Q: What does r2SCAN+U give for NaMn2F5 (Cmcm)?
A: The net magnetization is 0.00 Bohr magnetons per atom.

Task: estimate the r2SCAN+U result for CsCrO2 (R-3m).
Answer: calculated bandgap energy 1.97 eV

Task: estimate the DFT-PBE result for NaNbO3 (Pnma).
Answer: calculated smallest direct gap 1.99 eV
Experimentally, NaNbO3 (Pbcm) has a smallest direct gap of 4.45 eV (295 K, spectroscopic ellipsometry).

Task: estimate the r2SCAN+rVV10 result for CsRb3Cl4 (P4/mmm).
Answer: net magnetization 0.00 Bohr magnetons per atom

Q: What does PBEsol, quasi-harmonic to first order give for CoAl3O6 (R3)?
A: The α_L (directional mean, 300 K, PBEsol) is 5.6 ×10⁻⁶ K⁻¹, the average linear thermal expansion coefficient from 300 to 1000 K calculated with PBEsol is 7.6 ×10⁻⁶ K⁻¹ and the GGA-PBEsol mean Grüneisen coefficient at room temperature is 1.26.

Q: What does DFT-PBE give for filled skutterudite LaFe4P12?
A: The enthalpy of formation is -0.65 eV atom⁻¹.

Task: estimate the DFT-PBE result for NiRh3Pt (Cm).
Answer: enthalpy of formation -0.01 eV atom⁻¹

Q: What does DFT (r2SCAN) give for NaCuSe2 (Pnnm)?
A: The enthalpy of formation is -0.60 eV atom⁻¹.

Q: What does rev-vdW-DF2 give for PdICl (Pc)?
A: The energy cost of exfoliation per unit area (ΔE_exf) is 19.0 meV/Å².

Task: estimate the DFT (r2SCAN) result for RbLiMnO2 (Amm2).
Answer: mean atomic volume 15.1 Å3/atom

Task: estimate the DFT (r2SCAN) result for YFe4Ge2 (Pnnm).
Answer: mean atomic volume 15.1 Å3/atom

Task: estimate the DFT (r2SCAN) result for Li2Ni3F12 (P-1).
Answer: ρ_calc 3.84 g cm⁻³, ΔE vs. competing phases 30 meV per atom and E_coh 3.81 eV atom⁻¹